DFT results

[DFT (r2SCAN)] γ''-Ni3Nb: product of λ and the phonons' mean square energy in r2SCAN = 95 meV², logarithmic mean energy of the phonons that couple in r2SCAN = 21.2 meV, depairing current density without defects = 0.00 MA/cm²
[DFT (r2SCAN)] Zr3Hf in P6_3/mmc: density = 8.10 g/cm³, energy above competing phases = 34 meV/atom, cohesive energy = 5.85 eV/atom, states at Fermi level = 0.70 per eV per atom
[DFT (r2SCAN)] AlZn2AgTe4 in I-42m, (102) surface: ionization energy = 5.44 eV
[r2SCAN, averaged at 300 K, over all directions] SrAs2O6 in P-31m: mean hole mass = 6.54 mₑ
[hybrid DFT (HSE06)] MgNa2Si3O8 in P2_1: formation energy = -2.73 eV/atom
[r2SCAN+rVV10] Bi6TiO16P2 in C2: volume = 13.5 Å³/atom
[DFT (r2SCAN)] Li3Mg4Ni in P4/mmm: volume = 18.6 Å³/atom
[r2SCAN+U] scheelite-type barium molybdate in I4_1/a: volume = 16.8 Å³/atom; vs experiment: volume = 16.67 Å³/atom (298 K, diffraction)
[DFT (r2SCAN)] Ti3CrAl2 in P-3m1: bulk modulus = 142 GPa
[Boltzmann equation in r2SCAN] BeZnO2 in I-42d: share of the lattice thermal conductivity that is tunnelling between modes at 300 K by the Boltzmann equation in r2SCAN = 1.14 %, ratio of the best direction's lattice thermal conductivity to the worst's at 300 K by the Boltzmann equation in r2SCAN = 1.20, lattice thermal conductivity in its worst direction at 300 K by the Boltzmann equation in r2SCAN = 23.46 W/(m K), mean width of the phonons, as a share of their frequency, at 300 K by the Boltzmann equation in r2SCAN = 0.89 %, mean lattice thermal conductivity in r2SCAN at 300 K = 26.62 W/(m K)
[DFT (r2SCAN)] La5Se7 in C2/m: contrast of the reflectance between polarisations at 633 nm = 2 points
[DFT (r2SCAN)] CdSbP in P3m1: width of the hyperbolic range of photon energy = 0.00 eV, chroma C* = 4, lightness L* = 87, redness a* = 3, yellowness b* = 3, least plasma energy over polarisations = 5.75 eV